{"compound": "orthorhombic ZrCr2Nb2N5", "space_group": "Imm2, no. 44", "method": "PBE", "remark": "not the ground state", "ρ [g/cm^3]": 7.222, "⟨dNN⟩ [Å]": 2.125, "a [Å]": 3.090, "unit-cell edge length b [Å]": 4.379, "c [Å]": 15.33, "average distance from the Cr site to its 6 nearest neighbors [Å]": 2.128}
{"compound": "chalcopyrite CuGaSe2", "method": "PBE", "mean atomic volume [Å³/atom]": 23.5, "experimental value": "volume 21.76 Å³/atom (293 K, diffraction)"}
{"compound": "orthorhombic K2Hf2O5", "space_group": "Pnna, no. 52", "system": "(001) in-plane biaxial strain of -2.25%", "method": "PBEsol", "mean atomic volume [Å³/atom]": 14.5}
{"compound": "Ge3Si3N8", "space_group": "P3", "system": "+3% biaxial strain in the (11-20) plane, other dimensions held", "method": "PET-OMAD-S (machine-learned potential)", "strain energy [meV atom⁻¹]": 28.84, "mean in-plane stress σ∥ (positive = tensile) [GPa]": 12.72}
{"compound": "MgEu", "space_group": "Pm-3m", "method": "PBE", "a [Å]": 3.999, "ρ [g/cm^3]": 4.576, "⟨dNN⟩ [Å]": 3.463, "d_min(Mg–first shell) [Å]": 3.463, "distance from magnesium to the furthest atom in its first coordination sphere [Å]": 3.463}
{"compound": "monoclinic Si5GeN8", "space_group": "Cc, no. 9", "method": "PBE", "enthalpy of formation [eV/atom]": -0.92}
{"compound": "cinnabar-type HgSe", "space_group": "P3_221, no. 154", "system": "(0001) in-plane biaxial strain of +0.5%", "method": "PBE0@PBE", "computed direct band gap [eV]": 1.759, "experimental value": "unstrained HgSe (F-43m): band gap 0.0 eV (zero-gap material)"}
{"compound": "α-WO3", "space_group": "P4/nmm, no. 129", "method": "PBE+SOC", "remark": "doubtful", "hole effective mass (harmonic mean over directions) [m_e]": 1.690}
{"compound": "α-Co", "system": "(0001) in-plane biaxial strain of -1.5%", "method": "PBE", "electronic density of states near the Fermi level (within about 0.2 eV) [states/eV per atom]": 0.901, "⟨vF⟩ [10⁵ m/s]": 3.398, "spin polarization P close to the Fermi level [%]": -66.26, "maximum site-projected spin moment [μB]": 1.583, "strain energy [meV atom⁻¹]": 7.873, "mean in-plane stress σ∥ (positive = tensile) [GPa]": -7.833, "experimental value": "unstrained Co (P63/mmc): ordered moment 1.71 μB (powder, for Co)"}
{"compound": "SnPb4CGe4", "space_group": "R3m", "method": "PET-OMAD-S (machine-learned potential)", "stiffness matrix element C44 [GPa]": 15.60, "isotropic Poisson ratio (VRH)": 0.328, "longitudinal acoustic velocity (polycrystalline average) [km s⁻¹]": 3.103, "speed of sound (shear waves, polycrystal) [km s⁻¹]": 1.571, "ΘD (elastic) [K]": 172.1}
{"compound": "fluorite-type SiO2", "method": "rigid-ion Morse (force field)", "total energy with respect to the P6222 structure [meV atom⁻¹]": 1195}
{"compound": "tetragonal InLiO", "space_group": "P4/mmm, no. 123", "method": "PET-MAD-S 1.6 (machine-learned potential)", "softest optical mode frequency at q = 0 (negative if unstable) [cm⁻¹]": 145.9}